DFT results

SevenNet-0 (machine-learned potential) predicts that Co4Fe2InPb in R-3m, No. 166 has a min. optical phonon freq. at Γ (imag. as negative) of 48.14 cm-1. DFT (PBE) predicts that Ag3Al2Ni3 in Pmm2, No. 25 (+1% biaxial strain in the (001) plane) has a unit cell dimension a of 4.388 angstrom, a length of lattice vector b of 5.577 angstrom, a c-axis lattice parameter of 4.679 angstrom, a density of 8.029 g/cc, an average nearest-neighbor distance of 2.642 angstrom and a distance from nickel to the closest atom in its first coordination shell of 2.559 angstrom. r2SCAN+rVV10 predicts that orthorhombic B2Ru (+1.6% biaxial strain in the (001) plane) has a computed E_gap of 0.00 eV. Experimentally, unstrained B2Ru (Pmmn) has a band gap of 0 eV (a metal, no gap). HSEsol gives a sheet of CuI (-1.5% uniaxial strain in its plane, at right angles to a shortest lattice vector) a computed minimum direct band gap of 3.338 eV. r2SCAN+rVV10 predicts that W3MoS4Se4 in Pm (-1.5% uniaxial strain along [010]) has a harmonic mean of the directional hole effective masses of 0.756 m₀. DFT (PBEsol) predicts that B2Nb2SO7 in Cm has a computed minimum direct band gap of 1.177 eV. hybrid DFT (HSE06) predicts that an ultrathin sheet of Br2Ti has a computed E_gap of 0.81 eV. SevenNet-l3i5 (machine-learned potential) predicts that zinc-blende SZn in F-43m, No. 216 has a bulk elastic modulus of 70 GPa. In experiments on SZn (F-43m), the bulk modulus is 77.1 GPa (cubic). DFT (PBEsol) predicts that InAl3C3 in P-6m2 has a DOS within ~0.2 eV of E_F of 0.272 states/eV per atom. DFT (LDA) predicts that an ultrathin sheet of GeSb2Se2Te2 (remark: doubtful) has an ionization potential of 5.33 eV. DFT (PBE) predicts that CdMgO4Zn2 in P1, No. 1 (P1 order with 47% unlike pairs) has a ΔE relative to the Cm configuration of -7.465 meV atom⁻¹. DFT (PBEsol) gives monoclinic AlGaO3 in C2/m, No. 12 (+1.6% uniaxial strain along [100], other dimensions held) an average nearest-neighbor distance of 1.813 angstrom, a distance from oxygen to the closest atom in its first coordination shell of 1.770 angstrom and a distance from oxygen to the furthest atom in its first coordination sphere of 2.071 angstrom.